Q: What does DFT-r2SCAN give for Cu2NiSe2 (Ibam)?
A: The Bader partial charge averaged over Cu sites is 0.45 e, the Bader partial charge averaged over Ni sites is 0.26 e and the Bader partial charge averaged over Se sites is -0.58 e.

Q: What does DFT-HSE06 give for SiO2 (P6522)?
A: The calculated lowest direct bandgap is 7.54 eV and the calculated electronic band gap E_g with SOC included is 7.39 eV.
Experimentally, SiO2 (P42/mnm) has an optical gap of 8.75 eV (single crystal, 290 K, optical absorption threshold). Experimentally, SiO2 (amorphous, fused silica) has a band gap of 9.0 eV (298 K).